First-principles data

| crystal | symmetry | system | theory | remark | result | experimental value |
|---|---|---|---|---|---|---|
| TiNb₂C₂ | C2/c, monoclinic | silver-for-titanium substitution, on 1 of 6 sublattice sites | vdW-DF | - | DOS near E_F (about ±0.4 eV) 0.478 states/eV per atom | - |
| KLiO | Cmce | (001) surface, 12.8 Å film | HSE | - | average nearest-neighbour interatomic distance 2.079 Å; slab thickness d between the centres of the outermost atoms 11.36 Å; minimum interatomic distance 1.703 Å | - |
| Ta₄CrFe₃ | P4/mmm, tetragonal | neutral tantalum vacancy (next to 8 Fe), 32-atom supercell, elemental reference states | r²SCAN | - | defect formation energy 3.87 eV | - |
| L1₂-ordered Pt₃Ag | - | - | r²SCAN | - | volume 15.6 Å³/atom | volume = 14.83 Å³/atom (diffraction) |
| NbNi₂Al | P4/mmm, tetragonal | (110) surface plane, 5.9 Å thick layer | HISS | - | E_vac − E_F 4.36 eV | - |
| CaPtAuAl₂ | Fmm2, orthorhombic | - | HSE | - | θ_D from elastic constants 207.6 K | - |
| InGaSeTe | P3m1 | sheet, 2 layers | r2SCAN+D3(BJ)-ATM | doubtful | conduction band minimum below the vacuum level 4.94 eV | - |
| BaSbSe₂F | P2₁/c, monoclinic | two-dimensional structure, 2-layer stack | rVV10 | - | conduction band minimum below the vacuum level 4.81 eV | - |
| NbMo3S7Se | Pm | Bi substituting for Mo (next to 6 S), 1 in 6 | TM | doubtful: it includes the strain energy of another functional's geometry | ΔE_sub 4.98 eV | - |
| CsAu₂P | Cmcm, orthorhombic | (110) surface plane, 8.7 Å thick layer | BLYP | doubtful: it includes the strain energy of another functional's geometry | surface energy per unit area 0.36 J/m² | - |
| NbVRu₂ | P4/mmm, tetragonal | neutral niobium vacancy, 32-site supercell | HSE | - | DOS near E_F (about ±0.4 eV) 0.565 states/eV per atom | - |
| CsNaZnS₂ | - | thin film exposing the (001) face, thickness ≈ 8 Å, indices referred to the ordered cell, Se substituted for the outermost S | GGA-PBEsol | - | ionization energy 4.48 eV | - |
| IrGe₄ | P3₁21, trigonal | - | GGA-PBEsol | - | DOS near E_F (about ±0.4 eV) 0.248 states/eV per atom | - |
| Cs₂K₂ZnSb₂ | R-3m, rhombohedral | - | LDA | - | computed energy gap 1.07 eV | - |
| La₂AgAl₇ | P4mm, tetragonal | neutral lanthanum vacancy (next to 16 Al), 40-site supercell | GGA-PBEsol | - | DOS near E_F (about ±0.4 eV) 0.345 states/eV per atom | - |
| rubidium tin trichloride (RbSnCl₃) | P2₁/m, monoclinic | (100) surface plane, 11.0 Å thick layer | GGA-PBEsol | - | conduction band minimum below the vacuum level 2.82 eV | - |
| Cd₅ZnTe₆ | R3, rhombohedral | antimony-for-tellurium substitution (site 3 of 4), on 1 of 12 sublattice sites | PBEsol+D3(BJ) | doubtful: it includes the strain energy of another functional's geometry | ΔE_sub 1.52 eV | - |
| RuIr₄ | I4/m, tetragonal | (100) surface plane, 6.0 Å thick layer | r²SCAN | - | average nearest-neighbour interatomic distance 2.605 Å; slab thickness d between the centres of the outermost atoms 5.092 Å; minimum interatomic distance 2.579 Å | - |
| Hf2Ir | Fd-3m | Nb substituting for Hf (6-fold site), 1 in 16 | r²SCAN | - | ΔE_sub 0.66 eV | - |
| ordered Ga₀.₅Al₀.₅Bi | R3m, rhombohedral | (11-20) surface plane, 11.2 Å thick layer | HISS | - | computed lowest direct bandgap 0.655 eV | - |
| Fe₄Pd₃Pt₂ | Imm2, orthorhombic | - | HISS | doubtful: the cells may be in different spin or electronic states, so their differences needn't come from the stated change | DOS near E_F (about ±0.4 eV) 0.262 states/eV per atom; spin polarisation in the vicinity of the Fermi level -17.66 % | - |
| Zn4Ga | C2/m | - | PET-OMAD-S (machine-learned potential) | - | volume 14.9 Å³/atom | - |
| CaMg₅Se₆ | P31m, trigonal | - | GGA-PBEsol | - | enthalpy of formation -1.30 eV/atom | - |
| MgPdGa | P-6m2, hexagonal | neutral antisite gallium on the palladium sublattice, 36-site supercell | OFR2 | - | DOS near E_F (about ±0.4 eV) 0.329 states/eV per atom | - |